{"formula": "delafossite copper indium oxide", "case": "sheared by +2.4% between the [11-20] and [1-100] axes", "lab value": "unstrained CuInO2 (3-layer polytype, R-3m): highest zone-centre phonon = 678 cm⁻¹ (powder, Raman)", "xc": "HISS", "remark": "without LO-TO splitting", "highest zone-center phonon frequency [cm-1]": 705}
{"formula": "TiFe4Au", "sg": "F-43m", "xc": "r²SCAN", "remark": "doubtful; without LO-TO splitting", "highest zone-center phonon frequency [cm-1]": 407}
{"formula": "MgLuNi2P2", "sg": "P-3m1", "xc": "PBEsol", "remark": "without LO-TO splitting", "highest zone-center phonon frequency [cm-1]": 390}
{"formula": "MgAg2TiSe4", "sg": "I-4", "xc": "PBEsol", "remark": "without LO-TO splitting", "highest zone-center phonon frequency [cm-1]": 318}